Crystal	Case	Theory	Lattice parameter a [angstrom]	Unit-cell parameter b [angstrom]	c-axis length [angstrom]	Density [g/cm^3]	Mean nearest-neighbour (NN) spacing [angstrom]	Average distance from the Zr site to its 7 nearest neighbors [angstrom]	measured
polar orthorhombic ZrO2	at 8 GPa	DFT (PBE)	5.251	5.040	5.057	6.116	2.062	2.152	ZrO2 (Pca21): a = 5.26, b = 5.068, c = 5.077 Å (diffraction, on the paper's own axes); ZrO2 (α, monoclinic, P21/c) at ambient pressure: density = 5.68 g/cm³ (293 K)